When cubic cadmium difluoride is calculated with MS2, the volume is 13.0 Å³ per atom. When CdF2 (Fm-3m) is measured, the volume is 13.03 Å³/atom (diffraction).